Calculated properties

Measurements on MgF2 (P42/mnm) find a band gap of 12.2 eV. According to HSE06@PBE, rutile MgF2 [P42/mnm] has a calculated lowest direct bandgap of 9.106 eV.
According to SevenNet-l3i5 (machine-learned potential), Sr3ZrRuO7 [I4mm, #107] has a min. optical phonon freq. at Γ (imag. as negative) of 42.95 1/cm.
At the MACE-MPA-0 (machine-learned potential) level, Ga7AlN8 [P3m1, #156] shows a V/N of 11.6 Å³ per atom.
At the DFT-PBEsol level, copper gallium oxide (CuGaO2) [Cmc2_1, #36] (external pressure of 10 GPa) shows a longest O–neighbour distance in the first coordination sphere of 2.045 Å and a volumetric strain of -6.381 %.
At the DFT-PBE level, CsCl-type CuZr (-1.5% isotropic strain within the (111) plane) shows a V/N of 17.3 Å³ per atom.
According to rev-vdW-DF2, PbSi3C2Ge2 [P3m1] (at 4 GPa) has a volumetric strain of -4.539 %.
At the DFT-PBE level, potassium niobate (KNbO3) [C2/m, #12] shows a d_min(Nb–any atom) of 1.971 Å.
According to PBEsol+U, Co2WMoO8 [P2, #3] (under uniaxial strain of -3.6% in the [100] direction) has a maximum site-projected spin moment of 2.683 μB.
According to MACE-MPA-0 (machine-learned potential), AlB2-type molybdenum diboride (shear strain of +0.75% between the [0001] and [11-20] directions) has an elastic strain energy of 0.161 meV/atom and a tangential stress of 0.802 GPa.
At the SCAN level, NiAl [C2/m] (-1% biaxial strain in the (010) plane) shows an electronic DOS in a window of about ±0.2 eV centered on the Fermi energy of 0.483 states/eV per atom.
According to PBE+D3(BJ), ZrSnS3Te [P3m1, #156] has an electronic DOS in a window of about ±0.4 eV centered on the Fermi energy of 0.242 states/eV per atom.
At the PET-OMat-S+D3(BJ) (machine-learned potential) level, Si6GeSn5 [P3m1, #156] shows a bulk modulus of 47 GPa.
Measurements on unstrained BiSbSe2Te (R3m) find a = 4.16, c = 29.41 Å (powder XRD of crushed crystals). According to PBE+D3(BJ), BiSbSe2Te [R3m, #160] (under uniaxial strain of +2% in the [1-100] direction) has a cell parameter along the c axis of 28.57 Å, a mass density of 7.058 g cm⁻³, an average distance from each atom to its closest neighbor of 2.941 Å, a shortest Sb–neighbor distance in the first coordination shell of 2.832 Å, a longest Sb–neighbour distance in the first coordination sphere of 2.989 Å and an average transverse strain of -0.653 %.
At the SevenNet-0 (machine-learned potential) level, Cd4As2S [P3m1, #156] shows an elastic tensor component C44 of 7.24 GPa.
According to mBJ, cubic Cs3Sb [Fm-3m] has a hole conductivity effective mass (directional harmonic mean) of 0.976 m0.
According to DFT-PBE, Si5C3Ge2 [I-4m2, #119] (under uniaxial strain of +3.6% in the [001] direction) has a V/N of 14.3 Å³ per atom.